compound; space group; case; expt.; method; formation energy [eV/atom]
Co2Pt3; R-3m; -; -; DFT-r2SCAN; -0.09
Fe47ZnGe16; I4/mmm; -; -; DFT-r2SCAN; -0.07
AgZnGaTe3; Cm; -; -; DFT-HSE06; -0.46
NdCu2Sn2; C2/m; -; -; r²SCAN+rVV10; -0.49
La3B2N4; Immm; -; -; DFT-r2SCAN; -1.52
Sn5Ta3O12F; P6_3/m; -; -; DFT-r2SCAN; -2.07
MgZnGe; Pnma; -; -; r²SCAN+rVV10; -0.14
Bi3RuO7; C2221; -; -; DFT-r2SCAN; -1.24
Pr2Ni3Ga; Imm2; -; -; DFT-r2SCAN; -0.39
Zr2AgCd; P4mm; -; -; DFT-r2SCAN; -0.12
TaGa2; P6222; -; -; DFT-r2SCAN; -0.04
α-B; R-3m; -; B (amorphous): formation enthalpy = 0.9 kcal/mol (298.15 K, relative to beta crystalline boron); r²SCAN+rVV10; 0.00
LiLa3Ge3; C2/m; -; -; DFT-r2SCAN; -0.85
Mg3Ta2O8; R-3m; -; -; DFT-r2SCAN; -2.99
YBiO3; R3c; -; -; DFT-r2SCAN; -2.53
Hf3TiO8; I-42m; -; -; DFT-r2SCAN; -3.65
Pt2Cu7; Fmmm; -; -; DFT-r2SCAN; -0.05
wurtzite-kesterite Ag2ZnSiS4; -; -; -; DFT-r2SCAN; -0.62
Ag2CdSiTe4; Pc; -; -; DFT-HSE06; -0.29
sperrylite (PtAs2); -; -; formation enthalpy = -176 kJ/mol, or -0.607 eV per atom (give or take 0.051, at 298 K, from decomposition pressures by torsion effusion); DFT-r2SCAN; -0.60
LuCrB4; Cmmm; no spin; -; r²SCAN+rVV10; -0.71
rhombohedral LaFeO3; R-3c; -; LaFeO3 (Pnma): formation enthalpy = -1351 kJ/mol, or -2.801 eV/atom (compiled experimental thermochemistry); r²SCAN+U; -2.84
orthorhombic ZnSiN2; Pna21; no spin; -; DFT-r2SCAN; -0.97
Ag16Mg7SnO32; I-4; -; -; DFT-r2SCAN; -0.84
Zr5Pb3Sn; P63/mcm; -; -; DFT-r2SCAN; -0.46
Cd2InBi5; Cm; -; -; r²SCAN+rVV10; 0.08
scheelite-type RbTcO4; I41/a; -; -; DFT-HSE06; -1.67
IrO2; P42/mnm; -; formation enthalpy = -241.5 kJ/mol (298 K); r²SCAN+rVV10; -0.99
Hf5Sb9; P4/n; -; -; DFT-r2SCAN; -0.50
Zr3TiO; Pm-3m; -; -; DFT-r2SCAN; -1.16
Fe15RuP64; C2; -; -; DFT-r2SCAN; -0.33
CaTl2Bi; P4/mmm; -; -; r²SCAN+rVV10; -0.45